Within PET-OMat-S (machine-learned potential), BGa7In2N10 (P1) is found to have a transverse speed of sound in a polycrystal of 3.985 km/s and an elastic Debye temperature of 578.8 K.
When S3Ti (P21/m) is measured, the optical gap is 1.07 eV (at an unstated temperature, from the photocurrent's spectrum, on interconnected ribbons). A Co substitutional on S (site 3 of 3) in S3Ti (P2_1/m) (1 in 24) was studied in GW (G₀W₀@r2SCAN), where its computed widest gap near the Fermi level equals 0.515 eV and its computed gap between filled and empty levels equals 0.515 eV.
Within r2SCAN+D3(BJ), HfS6SnTi (Cm) is found to have a hole mass (harmonic mean over directions) of 0.901 m_e.
Within rVV10, a 2D slab of BSe2Ta2 (R-3m) (1 layer) is found to have an energy of formation of -0.66 eV/atom.
Within r2SCAN, Mo3Se6TaTe2 (P3m1) is found to have a density of states within about 0.4 eV of the Fermi level of 0.202 states/eV per atom, a spin polarisation near the Fermi level of -4.06 % and a largest spin moment on one atom of 0.381 μB.
The (100) surface of CrPtNi3 (C2/m) (12.7 Å film) was studied in HISS, where its computed band gap equals 0.00 eV.
NiSi2Zr (Cmcm) was studied in r2SCAN, where its density of states within about 0.4 eV of the Fermi level equals 0.226 states/eV per atom.
Cl substituting for Se in Co2AuSe4 (I41/amd) (1 in 16) was studied in PBEsol, where its density of states within about 0.4 eV of the Fermi level equals 0.459 states/eV per atom.
Within HSE12s, a (11-20)-oriented CoFe5 surface (P-3m1) (4.0 Å film) is found to have a computed band gap of 0.00 eV.
A neutral Cd-on-Zn antisite (site 1 of 5) in CdMgO7Zn5 (R3m) (42-atom cell) was studied in HSE06, where its computed widest gap near the Fermi level equals 1.955 eV and its computed gap between filled and empty levels equals 1.955 eV.
Nb12TaTi2 (I4/m) was studied in r2SCAN-L (remark: doubtful: it includes the strain energy of another functional's geometry), where its energy of mixing from TiNb4 and TaNb4 in the I4/m structure equals 0.760 meV/atom.
Within r2SCAN0, a P substitutional on As (site 1 of 7) in Al7As7InSb (Cm) (1 in 21) is found to have a computed widest gap near the Fermi level of 2.749 eV and a computed gap between filled and empty levels of 2.749 eV.
A neutral Ni-site vacancy (12-fold site) in CIn2Ni6 (P4/mmm) (36-atom cell) was studied in r2SCAN, where its density of states within about 0.4 eV of the Fermi level equals 0.593 states/eV per atom.
Within r2SCAN, a (001)-oriented Ge4Ni3Pd4Ti surface (P-42m) (12.8 Å film) is found to have a density of states within about 0.2 eV of the Fermi level of 0.627 states/eV per atom, a spin polarisation near the Fermi level of -1.92 % and a largest spin moment on one atom of 0.515 μB.
Within PBEsol, the (100) surface of Ca2Ir2Ni (Immm) (4.3 Å film) is found to have a surface energy of 1.42 J/m2.
Hf2InPt2Sb (I-42d) was studied in r2SCAN (remark: doubtful), where its mean electron mass equals 0.75 m_e.
B4Co2Fe3Ni3 (Cm) was studied in r2SCAN (remark: doubtful: it includes the strain energy of another functional's geometry), where its energy of formation equals -0.22 eV/atom.
Within r2SCAN, P substituting for Ge (site 1 of 5) in Sn5Ge5Si2 (P3m1) (1 in 15) is found to have a lattice constant a of 4.232 Å, a lattice constant c of 21.06 Å, a mean distance from the doped site to its 4 nearest neighbours of 2.600 Å and a change in volume per atom of -0.118 %.
Within PBEsol, a (101)-oriented Al3Ir2Mn surface (P4/mmm) (11.2 Å film) is found to have a density of states within about 0.2 eV of the Fermi level of 0.526 states/eV per atom, a spin polarisation near the Fermi level of -41.49 % and a largest spin moment on one atom of 2.812 μB.
Re substituting for Ta in M-type GdTaO4 (C2/c) (25% Re) was studied in BLYP+U, where its net spin moment of the cell equals 30 μB and its largest spin moment on one atom equals 6.854 μB.
Within r2SCAN+SOC, Ca substituting for Sr in SrAuSi (P-3m1) (1 in 18) is found to have a density of states within about 0.4 eV of the Fermi level of 0.533 states/eV per atom.
BeCu3Se2Te2 (C2) was studied in PBEsol, where its volume equals 21.2 Å³/atom.
Within rVV10, Ag2GeHgS4 (I-42m) is found to have a computed gap between filled and empty levels of 0.093 eV.
Within r2SCAN+D3(BJ), HfTiTe4 (P-3m1) is found to have a density of states within about 0.4 eV of the Fermi level of 0.370 states/eV per atom.